Computed values

LiMgPtSn in F-43m by SevenNet-l3i5 (machine-learned potential) → volume 17.2 Å³/atom; vs lab value: volume = 16.36 Å³/atom (diffraction)
MoAl5 in P6322, (10-10) surface, 4.2 Å film by MACE-MPA-0 (machine-learned potential) → surface energy 1.84 J/m2
BiAgCs2I4Br2 in #139 by PBEsol → mean electronic relative permittivity 6.724, long-wavelength refractive index (mean over directions) 2.593
Cr3Ag2Se4S2Te in #143 by PBEsol → volume 18.2 Å³/atom
W3Te4S2, 2D sheet by PBEsol → calculated band gap 1.32 eV
IrTiSi2 in #11 by TPSS → density of states within about 0.4 eV of the Fermi level 0.539 states/eV per atom
B2 RuAl in Pm-3m, (110) surface, 6.4 Å film by r²SCAN+D3(BJ)+SOC → work function 4.76 eV
hexagonal MoSi2, (0001)-oriented surface, 6.6 Å thin film by PET-MAD-S 1.6 (machine-learned potential) → surface energy 2.02 J/m2
TiHfSi4 in #11 by r2SCAN → density of states within about 0.4 eV of the Fermi level 0.239 states/eV per atom
Al4Te2SeS in Pm, Sn substituting for Al (site 1 of 4), under +0.5% of biaxial strain in the (100) plane (on the ordered crystal's own axes), 6.25% Sn by HSE06@PBE → calculated gap between filled and empty levels 0.659 eV, net spin moment of the cell 1 μB, largest spin moment on one atom 0.149 μB
hexagonal NiMnGe in #194, (11-20)-oriented surface, 4.1 Å thin film by LDA → work function 4.60 eV
AlBiSc2O6 in #148 by AM05 → volume 12.4 Å³/atom
CdMgSe2 in #156, (11-20)-oriented surface, 8.6 Å thin film by LDA → ionization energy 6.20 eV
SiC in #156, (11-20)-oriented surface, 6.2 Å thin film by optB88-vdW (remark: doubtful: it includes the strain energy of another functional's geometry) → surface energy 2.85 J/m2; vs lab value: SiC (phase not stated): mean surface energy = 2.8 J/m² (ceramic)
In2PSb in P3m1, (11-20) surface, 8.9 Å film by PBE → ionization energy 4.95 eV
RuCo in #166, (11-20)-oriented surface, 6.4 Å thin film by PBEsol → work function 4.62 eV
pyrite-type PdSe2, (001)-oriented surface, 12.5 Å thin film by RPBE → density of states within about 0.2 eV of the Fermi level 0.452 states/eV per atom
AlBAsSb in #160 by PBE (remark: without LO-TO splitting) → top optical phonon 536 cm-1
ZnMg4O5 in #12 by r2SCAN → shortest distance between two atoms 2.090 Å
InGaS3 in R3c by PET-OMat-S (machine-learned potential) (remark: without LO-TO splitting) → top optical phonon 337 cm-1
Zr2ScCN2 in #156, substitutional Nb on the Zr site (NbZr) (next to 3 C and 3 N), dopant: Nb, 25% by PBEsol → lattice constant a 3.213 Å, lattice constant c 7.834 Å, mean distance from the doped site to its 6 nearest neighbours 2.234 Å, change in volume per atom -2.523 %
WMo2ReS8 in Pmm2 by LAK → density of states within about 0.4 eV of the Fermi level 0.221 states/eV per atom
GeSi3O8 in #5, neutral O-site vacancy (VO) (site 4 of 4), 24-atom supercell, referenced to the pure elements by PBEsol (remark: doubtful) → defect formation energy 5.13 eV
TaNiAl2 in I-4m2, (100) surface, 3.8 Å film by revPBE (remark: doubtful: it includes the strain energy of another functional's geometry) → surface energy 1.78 J/m2
Cd2AsCl in #156, (11-20)-oriented surface, 9.0 Å thin film by PET-MAD-S 1.6 (machine-learned potential) → surface energy 0.20 J/m2
Sb2STe2 in #160, substitutional As on the Te site (AsTe) (6-fold site), 1/14 substitution by PBE+D3(BJ) → substitution energy 0.79 eV
epsilon-InAu3, (100)-oriented surface, 4.7 Å thin film by PBEsol → mean distance to the nearest neighbour 2.903 Å, distance between the film's outermost nuclei 2.576 Å, shortest distance between two atoms 2.867 Å
Ni2PdPtSi2Ge2 in #6 by PBE → density of states within about 0.4 eV of the Fermi level 0.324 states/eV per atom
MoZrP in #189 by PBE (remark: doubtful) → density of states within about 0.2 eV of the Fermi level 0.389 states/eV per atom
PtCo3GeSi3 in #146, substitutional Ga on the Co site (GaCo), dopant: Ga, 16.7% by r2SCAN → density of states within about 0.4 eV of the Fermi level 0.437 states/eV per atom
defect chalcopyrite CdIn2Se4 in I-4 by PBE (remark: doubtful) → mean electronic relative permittivity 7.509, long-wavelength refractive index (mean over directions) 2.740
Zn2MgSi3N6 in #157 by r²SCAN+D3(BJ)-ATM → volume 10.5 Å³/atom